Calculated properties

We ran PBE0@PBE on t-ZrO2(100) surface (9.0 Å film) and found that its calculated band gap is 5.63 eV. As measured, bulk ZrO2 (tetragonal, P42/nmc) has a band gap of 5.8 eV.
When Zn substituting for Al (Zn_Al) (site 2 of 5) in WCrAl10 (P312) (1 in 30) is calculated with rev-vdW-DF2 (remark: doubtful: it includes the strain energy of another functional's geometry), the substitution energy is 0.59 eV.
When LiAuI4 (P21/c) is calculated with PBE+D3(BJ), the volume is 31.9 Å³ per atom. When it is measured, the volume is 33.09 Å³/atom (diffraction).
When a neutral O vacancy (V_O) in rutile SnO2 (P42/mnm) (24-atom cell, O-rich) is calculated with r²SCAN, the formation energy is 4.60 eV.
When the (11-20) surface of InGaAl2N4 (P3m1) (6.5 Å film) is calculated with LDA (remark: doubtful: it includes the strain energy of another functional's geometry), the surface energy is 1.80 J/m².
When In substituting for Sn (In_Sn) in ThCoSn (P-62m) (1 in 9) is calculated with MACE-MPA-0 (machine-learned potential), the substitution energy is 0.49 eV.
When AlBN2(11-20) surface (P3m1) (4.3 Å film) is calculated with GGA-PBE, the calculated smallest direct gap is 1.941 eV.
When Si4C2SnGe (I-4) is calculated with LDA (remark: doubtful: it includes the strain energy of another functional's geometry), the energy of mixing from Si2CGe and Si2CSn in the I-42d structure is 24.13 meV/atom.
When Bi2Te2Se (R-3m) is calculated with PBE+D3(BJ) (remark: doubtful: the gap is so narrow that the bands may be crossed or inverted), the calculated smallest direct gap is 0.053 eV. When it is measured, the band gap is 0.3 eV (kawazulite, rhombohedral tetradymite-type, single crystal, 295 K, infrared reflectance with Kramers-Kronig analysis).
When orthorhombic PtGe is calculated with LDA (VWN), the density of states within about 0.4 eV of the Fermi level is 0.274 states/eV per atom.
When ordered In2Te1.5S1.5 (P1) is calculated with GGA-PBE (remark: doubtful: it includes the strain energy of another functional's geometry), the energy of mixing from In2S3 and In2Te3 in the Imm2 structure is 14.29 meV/atom.
We ran GGA-PBEsol on the (100) surface of HfGeO4 (Cmmm) (9.7 Å film) and found that its mean distance to the nearest neighbour is 1.911 Å, its distance between the film's outermost nuclei is 9.173 Å and its shortest distance between two atoms is 1.811 Å.